[DFT-PBEsol] PtRhNiAl3 (I4/mmm): volume = 13 Å³/atom
[r2SCAN+rVV10] SnGeS₃ (P-31m): volume = 23 Å³/atom; vs experimental value: SnGeS3 (P21/c): volume = 24.47 Å³/atom (diffraction)
[BEEF-vdW] IrCo₂ (Fd-3m): volume = 12 Å³/atom
[rev-vdW-DF2] ScAgP₂Se₆ (P-31c): volume = 24 Å³/atom
[DFT-PBEsol] LuCo₃CuC (P6/mmm): volume = 11 Å³/atom
[hybrid DFT (HSE06)] MoPt₃ (Pm-3m), biaxial ε_∥ = +0.75%, (001) plane: volume = 15 Å³/atom
[r2SCAN+rVV10] Sn2SeTe (Pmn21): volume = 30 Å³/atom
[SevenNet-0 (machine-learned potential)] ordered Li₀.₅Na₀.₅TaO₃ (Amm2): volume = 13 Å³/atom